First-principles data

[LDA] CuSe4W (P2/c): DOS within ~0.4 eV of E_F = 0.549 states/eV per atom
[PET-OMat-S (machine-learned potential)] PtTi (P4/nmm): mean atomic volume = 16.3 Å3/atom; vs experimental value: PtTi (Pm-3m): volume = 16.26 Å³/atom (diffraction)
[HSE06] Sr3GeO (Pnma), +1.5% biaxial strain in the (001) plane, other dimensions held: computed smallest valence-to-conduction band gap at the same k-point = 0.907 eV
[r2SCAN] α-Bi2O3 (P21/c): mean atomic volume = 16.6 Å3/atom; vs experimental value: volume = 16.47 Å³/atom (diffraction)
[r2SCAN] AuGaOS (P2_1/c): E_form = -0.99 eV per atom
[r2SCAN] AlIn2Sb4Y (I4/mmm): mean atomic volume = 28.0 Å3/atom
[r2SCAN] CuFe3Si4 (R3): DOS within ~0.2 eV of E_F = 0.519 states/eV per atom, spin polarisation in the vicinity of the Fermi level = -38.83 %, maximum local spin moment = 0.817 μ_B
[PBEsol] La3MgO (Pm-3m): computed E_g = 0.00 eV
[PBEsol] Se5Sn6Te (P-3m1): mean atomic volume = 27.0 Å3/atom
[PBEsol] SrTa4O11 (P6322): computed E_g = 3.61 eV
[PBEsol] ordered Hf0.25Ti0.75O2 (P2): computed E_g = 2.75 eV
[PET-MAD-S 1.6 (machine-learned potential)] Pd8TeSe (C2), +1% biaxial strain in the (001) plane: E(ε) − E(0) = 1.089 meV per atom, mean biaxial stress (tension positive) = 1.008 GPa